DFT results

We ran r²SCAN+rVV10 shifted to the HSE06 gap on monoclinic ordered Rb2Ge0.5Si0.5Se3 (Cm) and found that its refractive index at 589 nm (along b) is 2.05, its refractive index at 589 nm (at 10° from a) is 2.18 and its refractive index at 589 nm (at 24° from c) is 2.20.

We ran r2SCAN on Sc4CoRu2Ga (R-3m) and found that its bulk modulus is 120 GPa.

We ran HSE06 on K3Ca2BiO6 (C2/m) and found that its calculated band gap is 3.3 eV.

We ran r2SCAN on orthorhombic Cu4ZnGe (Cmcm) and found that its formation energy is 0.1 eV/atom.

When Ca4Ta2O9 (Pbcn) is calculated with r2SCAN, the hole mass (along b) is 7.0 m_e, the hole mass (along a) is 23 m_e and the hole mass (along c) is 30 m_e.

When orthorhombic Sc2TaCo3 (Cmmm) is calculated with r2SCAN, the plasma frequency is 3.60 eV, the rms Fermi velocity is 4.82 ×10⁵ m/s, the resistivity times mean free path is 19.2 ×10⁻¹⁶ Ω m², the lowest plasma frequency is 2.80 eV, the highest plasma frequency is 4.20 eV and the resistivity times mean free path along best axis is 15.2 ×10⁻¹⁶ Ω m².

When tetragonal Sr2MgPt3Ge4 (P-4m2) is calculated with r2SCAN, the interband ε2 (0.5 eV) is 65, the interband ε2 (0.75 eV) is 40, the interband ε2 (1 eV) is 21, the interband ε2 (1.25 eV) is 19, the interband ε2 (1.5 eV) is 16 and the interband ε2 (2 eV) is 11.

When TiRh6Ir (Fm-3m) is calculated with r2SCAN, the formation energy is -0.4 eV/atom.

When YCuTe2 (low-temperature trigonal, P-3m1) is measured, the band gap is 0.6 eV (ceramic). When tetragonal YCuTe2 (P-42_1m) is calculated with r²SCAN+rVV10, the calculated least direct gap is 1.00 eV and the calculated band gap with spin-orbit coupling is 0.75 eV.

When La8RuZn2 (C2/m) is calculated with r2SCAN, the permittivity at 633 nm (ε1) is -9.3 and the permittivity at 633 nm (ε2) is 23.

When In3Ga8Sn (R3m) is calculated with r2SCAN, the nearest neighbours (Ga–Ga) is 2.72 Å, the nearest neighbours (In–Ga) is 3.19 Å and the nearest neighbours (Ga–Sn) is 3.20 Å.

We ran r²SCAN+rVV10 on orthorhombic C4H7NO2S (P2_12_12_1) and found that its bulk over shear modulus is 2.07, its longitudinal sound speed is 4.42 km/s, its transverse sound speed is 2.39 km/s, its mean sound speed is 2.67 km/s, its Debye temperature is 384 K and its minimum lattice thermal conductivity is 1.2 W/(m K).

When hexagonal La3IrPt2Zn3 (P-62m) is calculated with r2SCAN, the states at the Fermi level is 0.60 per eV per atom.

When monoclinic C6H14Cl2CuN6O4 (P2_1/c) is calculated with HSE06, the calculated band gap is 3.5 eV.

We ran r2SCAN on tetragonal Ca2Rh3CuSb4 (P-4m2) and found that its field gradient Vzz (Ca) is 0.68 ×10²¹ V/m², its field gradient's asymmetry (Ca) is 0.92, its quadrupole coupling size (Ca) is 0.670 MHz, its highest NQR line (Ca) is 0.130 MHz, its field gradient Vzz (Cu) is 0.41 ×10²¹ V/m² and its field gradient's asymmetry (Cu) is 0.00.

When Ca8In2Bi (C2/m) is calculated with r2SCAN, the resistivity times mean free path along worst axis is 48.1 ×10⁻¹⁶ Ω m² and the spin polarisation of current is 41 %.

When Ba2SrAg3 (P4/mmm) is calculated with r2SCAN, the nearest neighbours (Sr–Ag) is 3.36 Å and the nearest neighbours (Ba–Ag) is 3.51 Å.

We ran r2SCAN on orthorhombic NbCoIr2 (Amm2) and found that its electrons per atom (filled shells, Nb 4d) is 4.2, its band centre from the Fermi level (filled shells, Nb 4d) is -3.26 eV, its electrons per atom (filled shells, Co 3d) is 7.7, its band centre from the Fermi level (filled shells, Co 3d) is -2.27 eV, its electrons per atom (filled shells, Ir 5d) is 7.9 and its band centre from the Fermi level (filled shells, Ir 5d) is -3.58 eV.

When hexagonal ScCuIn (P-62m) is calculated with r2SCAN, the states at the Fermi level is 0.33 per eV per atom.

We ran r2SCAN on monoclinic Ba3Sr3Ca8 (C2/m) and found that its elastic constant (C46) is -0.2 GPa.

We ran r²SCAN+rVV10 on monoclinic Cs3US4 (P2/c) and found that its calculated band gap is 1.2 eV.

When Cu2Au2Zn3 (R-3m) is calculated with r2SCAN, the mean Bader charge (Cu) is 0.14 e, the mean Bader charge (Au) is -0.74 e and the mean Bader charge (Zn) is 0.40 e.

We ran r2SCAN on cubic ordered Hf0.5Ti0.5Al2 (F-43m) and found that its bulk modulus is 124 GPa.

We ran r2SCAN on monoclinic RhTeS (P2_1/c) and found that its permittivity at 633 nm (ε1) is 14 and its permittivity at 633 nm (ε2) is 16.